With r2SCAN, we obtain for tetragonal O$_6$Pb$_2$SnTi in P4/mmm, #123 (with the lattice vectors of Ba$_2$TiSnO$_6$) a theoretical minimum direct energy gap of 2.223 eV. With PET-OMAD-S (machine-learned potential), we obtain for orthorhombic Bi$_2$GeSeTe$_3$ in Imm2, #44 a lowest optical phonon frequency at Γ (imaginary shown as negative) of -64.70 1/cm. With PBEsol, we obtain for trigonal ordered In$_{0.5}$Ga$_{0.5}$P in P3m1, #156 (+2% strain along the [0001] axis, no transverse cell relaxation) an elastic strain energy of 4.022 meV/atom and a tension-positive uniaxial stress of 3.077 GPa. With PET-OMat-S+D3(BJ) (machine-learned potential), we obtain for monoclinic Cd$_2$Cl$_3$P$_3$Ti$_2$ in C2/m, #12 (remark: without LO-TO splitting) a highest-frequency Γ mode without LO–TO splitting of 369 1/cm. With LDA, we obtain for rhombohedral In$_2$Ni$_3$S$_2$ in R$\bar{3}$m, #166 an E$_f$ of -0.5 eV per atom. Calculations on orthorhombic Ba$_2$Sb$_2$Zn in Ibam, #72 (biaxial ε$_∥$ = +1%, (001) plane) with PBEsol yield a cell length a of 7.205 Å, a unit-cell parameter b of 14.19 Å, a cell parameter along the c axis of 6.881 Å, a mass per unit volume of 5.510 g cm⁻³, a ⟨d$_{NN}$⟩ of 2.993 Å and a distance from zinc to the closest atom in its first coordination shell of 2.762 Å. In the lab, Ba2Sb2Zn (Ibam) shows a = 7.192, b = 14.133, c = 6.96 Å (200 K, diffraction, on the paper's own axes). Calculations on monoclinic AsSb$_3$ in Cm, #8 (+1% (100) biaxial strain, out-of-plane dimension fixed) with r2SCAN (remark: doubtful) yield a near-Fermi-level density of states (DOS, window half-width ≈ 0.2 eV) of 0.033 states/eV per atom. With r2SCAN, we obtain for Ag2CuIn in P3m1 (at 6 GPa) a relative change in volume ΔV/V$_0$ of -6.066 %. With PBEsol, we obtain for cubic ReW$_3$ in Pm$\bar{3}$n, #223 (biaxial ε$_∥$ = -1.5%, (001) plane) a volume per atom of 15 A^3/atom. Calculations on hexagonal cobalt monotelluride in P6$_3$/mmc, #194 (biaxial ε$_∥$ = +1.5%, (0001) plane) with r2SCAN+SOC yield a total density of states (TDOS) at E$_F$ of 0.727 states/eV per atom, an elastic strain energy of 5.343 meV/atom and an average in-plane normal stress (+ tensile, − compressive) of 3.245 GPa. With r2SCAN+D3(BJ), we obtain for monoclinic tetrachlorotitanium in C2/c, #15 an average high-frequency dielectric constant of 3.777 and a directionally averaged long-wavelength refractive index of 1.943. With PBE, we obtain for monoclinic ordered NbAs$_{0.25}$P$_{0.75}$ in Cc, #9 (Cc-ordered, unlike-pair fraction 38%) an E$_f$ of -1.0 eV per atom.